{"formula": "SnZn3O4", "sg": "P3m1", "xc": "PBE", "atomic volume [Å3/atom]": 13.9}
{"formula": "Zr3VO8", "sg": "Pm-3m", "case": "at 4 GPa", "xc": "r2SCAN", "atomic volume [Å3/atom]": 10.3}
{"formula": "Ce3ZrO8", "sg": "C2/m", "case": "at 10 GPa", "xc": "SevenNet-l3i5 (machine-learned potential)", "atomic volume [Å3/atom]": 12.4}
{"formula": "SnPbGeSi", "sg": "Pmm2, no. 25", "case": "+1.5% (001) biaxial strain", "xc": "PBEsol", "atomic volume [Å3/atom]": 29.5}
{"formula": "GeSi2O6", "sg": "C2, no. 5", "case": "[001] axis strained uniaxially by +0.8%", "xc": "rigid-ion Morse (force field)", "atomic volume [Å3/atom]": 13.8}
{"formula": "TaCr5N6", "sg": "Cm", "case": "spins ferromagnetic", "xc": "PBE", "atomic volume [Å3/atom]": 8.6}
{"formula": "ordered Si0.5Ge0.5", "sg": "R3m, no. 160", "case": "+0.5% (0001) biaxial strain", "xc": "Tersoff (force field)", "atomic volume [Å3/atom]": 21.4}
{"formula": "sodium silver selenide (NaAgSe)", "sg": "P4/nmm, no. 129", "xc": "PET-OMat-S (machine-learned potential)", "atomic volume [Å3/atom]": 22.4}
{"formula": "half-Heusler NiMnSb", "case": "[001] axis strained uniaxially by +1.2%", "xc": "CHGNet 0.3.0 (machine-learned potential)", "atomic volume [Å3/atom]": 17.4, "expt.": "unstrained NiMnSb (F-43m): volume 17.35 Å³/atom (diffraction)"}
{"formula": "C54 TiSi2", "case": "P = 3 GPa", "xc": "PBEsol", "atomic volume [Å3/atom]": 13.5, "expt.": "TiSi2 (Fddd) at ambient pressure: volume 14.14 Å³/atom (diffraction)"}
{"formula": "Nb2W3C2N3", "sg": "P-6m2", "case": "-2% biaxial strain in the (0001) plane", "xc": "PBE", "atomic volume [Å3/atom]": 10.4}
{"formula": "yttrium indium nitride (YInN2)", "sg": "P4/nmm, no. 129", "case": "[110] axis strained uniaxially by -0.8%", "xc": "PBE", "atomic volume [Å3/atom]": 13.9}
{"formula": "ordered Mg0.375Zn0.625O", "sg": "P3m1, no. 156", "case": "P3m1 site ordering, fraction of unlike pairs = 38%", "xc": "rigid-ion Morse (force field)", "atomic volume [Å3/atom]": 11.8}
{"formula": "molybdenum nickel silicide (MoNiSi)", "sg": "F-43m, no. 216", "xc": "LDA", "atomic volume [Å3/atom]": 13.9}
{"formula": "intermetallic Ni2RuCuAl2", "sg": "P-4m2, no. 115", "case": "P = 5 GPa", "xc": "PBEsol", "atomic volume [Å3/atom]": 14.3}
{"formula": "intermetallic TiNb3Li4", "sg": "Im-3m, no. 229", "case": "-1% (111) biaxial strain", "xc": "PBEsol", "atomic volume [Å3/atom]": 14.6}